Computed values

| Compound | Symmetry | System | experiment | Method | Remark | ω_max(Γ) [cm-1] |
|---|---|---|---|---|---|---|
| TiZrTe₄ | - | two-dimensional crystal, strained +1.2% along both in-plane axes | - | PET-OMat-S (machine-learned potential) | without LO-TO splitting | 235 |
| 2H-copper(I) gallium oxide | - | - | CuGaO2 (rhombohedral delafossite, R-3m): highest zone-centre phonon 729 cm⁻¹ (Raman spectroscopy) | MACE-MPA-0 (machine-learned potential) | without LO-TO splitting | 663 |
| SnNi | Pnma | -0.75% axial strain in the [001] direction | - | DFT-PBEsol | without LO-TO splitting | 222 |
| In₂CuAsS₂ | I4̄m2 | at the lattice parameters of CuIn₂SbS₂ | - | PET-MAD-S 1.6 (machine-learned potential) | without LO-TO splitting | 276 |
| NbTaK₂S₆ | P4/mmm | - | - | SevenNet-l3i5 (machine-learned potential) | without LO-TO splitting | 390 |
| Al2PAs | C2 | - | - | PET-MAD-S 1.6 (machine-learned potential) | without LO-TO splitting | 436 |
| CaMg2Bi2 | P-3m1 | - | - | DFT-PBEsol | without LO-TO splitting | 234 |
| SnGe₉Si₆ | P3m1 | - | - | PET-MAD-S 1.6 (machine-learned potential) | without LO-TO splitting | 471 |
| Al₄Ga₃YN₈ | Pm | - | - | PET-MAD-S 1.6 (machine-learned potential) | without LO-TO splitting | 816 |
| ScB₅As₆ | Amm2 | - | - | GFN1-xTB (tight binding) | without LO-TO splitting | 1009 |
| nickel monosilicide (NiSi) | P2₁3 | at the lattice parameters of IrSi | NiSi (Pnma): highest zone-centre phonon 398 cm⁻¹ (film, Raman scattering at room temperature) | DFT-PBE | without LO-TO splitting | 310 |
| Li2O | Fm-3m | - | highest zone-centre phonon 520 cm⁻¹ (antifluorite, powder, Raman spectroscopy) | DFT-PBEsol | without LO-TO splitting | 537 |